Compound; Symmetry; System; Method; Remark; Result; expt.
ordered CdSe0.5Te0.5; P3m1, no. 156; -; PBE; -; volume 33.1 Å³ per atom; -
HfMo2N3; P-6m2; -; SevenNet-l3i5 (machine-learned potential); -; lowest optical phonon at the zone centre (negative if imaginary) 47.13 cm⁻¹; -
InGa2Sb3; Imm2, no. 44; -; LDA; doubtful; elastic Debye temperature 230.6 K; -
Sb2SeTe2; -; sheet; PBEsol+SOC; doubtful; ionization potential 5.37 eV; -
HgMg5Se2Te4; P3m1, no. 156; -; PBEsol; -; formation energy -0.78 eV per atom; -
Ni2PCl; P3m1; -; PET-OMat-S (machine-learned potential); -; "elastic constant C44 16.86 GPa; Poisson's ratio (Hill average) 0.384; longitudinal speed of sound in a polycrystal 4.305 km/s; transverse speed of sound in a polycrystal 1.870 km/s; elastic Debye temperature 250.2 K"; -
HfGe; Fm-3m, no. 225; -; PBE; -; "elastic constant C44 25.05 GPa; Poisson's ratio (Hill average) 0.313; longitudinal speed of sound in a polycrystal 4.168 km/s; transverse speed of sound in a polycrystal 2.175 km/s; elastic Debye temperature 266.3 K"; -
ZnSnPAs; I2_12_12_1, no. 24; -; HSE06@PBE; -; calculated band gap 0.83 eV; -
ordered Al2BiAs0.5Sb0.5; P-42m, no. 111; -; r2SCAN; -; mean electron effective mass 0.06 electron masses; -
ordered Al0.5Ga1.5O3; R3, no. 146; ε_biax = -1.6% in the (10-10) plane; HSE06@PBE; -; calculated band gap 5.24 eV; Al0.5Ga1.5O3 (alloy, monoclinic beta, C2/m): band gap = 5.15 eV (film, XPS energy loss onset)
WSSe; -; sheet, -2% biaxial strain in its plane; PBEsol; doubtful; ionization potential 5.75 eV; -
KMnBi; P4/nmm, no. 129; -; PBE; -; net magnetic moment 0.00 μB per atom; -
B-tantalum pentoxide; -; ε_biax = +1.5% in the (010) plane; HSE06@PBE; -; calculated smallest direct gap 5.080 eV; unstrained Ta2O5 (Amm2): band gap = 4.0 eV (powder, diffuse reflectance)
cubic SrTiO3; Pm-3m; -; PBEsol; -; "lowest optical phonon at the zone centre (negative if imaginary) -69.96 cm⁻¹; mean electronic relative permittivity 6.378"; electronic permittivity = 5.8 (powder, infrared reflectivity fit)
ordered Al0.25Ga0.75P; P-43m, no. 215; biaxially strained by +2.4% in the (001) plane, cell otherwise fixed; PBEsol; without LO-TO splitting; highest zone-center phonon frequency 404 cm⁻¹; -
SD-Li2PNO2; -; ε_biax = +2% in the (010) plane; PBEsol; without LO-TO splitting; highest zone-center phonon frequency 1069 cm⁻¹; -
ordered Cd0.5Zn0.5C2N2S2; I-4, no. 82; -; PBEsol; -; calculated smallest direct gap 3.696 eV; -
gallium phosphide; -; -; PBE; -; "Poisson's ratio (Hill average) 0.227; Vickers hardness (empirical estimate) 7.730 GPa; longitudinal speed of sound in a polycrystal 6.008 km/s; transverse speed of sound in a polycrystal 3.572 km/s; elastic Debye temperature 427.9 K"; Poisson's ratio = 0.31 (single crystal), Vickers hardness = 940 kgf/mm² (sphalerite, 50 g load, square pyramid), longitudinal speed of sound = 6.32 km/s (298 K), transverse speed of sound = 3.75 km/s, Debye temperature = 446 K (300 K)
ordered Al0.5In0.5GaO3; P-3m1, no. 164; ε_biax = +1% in the (0001) plane; PET-MAD-S 1.6 (machine-learned potential); -; "energy relative to the unstrained cell 2.780 meV/atom; mean in-plane stress, positive in tension 4.054 GPa"; -
ordered BaZr0.5Ti0.5O3; P4mm, no. 99; ε_biax = -3% in the (110) plane; GW (G0W0@PBE); -; calculated smallest direct gap 4.195 eV; -
CaCd2P2; P-3m1, no. 164; ε_biax = +2% in the (0001) plane; PBE; -; mean electron effective mass 0.18 electron masses; -
SrCaFeNbO6; F-43m, no. 216; -; PBE; doubtful: the run may have ended in a false, metastable or unconverged electronic or spin state; volume 12.1 Å³ per atom; -
Sr2CrSO6; I4/m, no. 87; -; PBE+U; -; volume 11.6 Å³ per atom; -
ordered Sn0.5Ge0.5; R3m, no. 160; -; r2SCAN; -; volume 29.0 Å³ per atom; -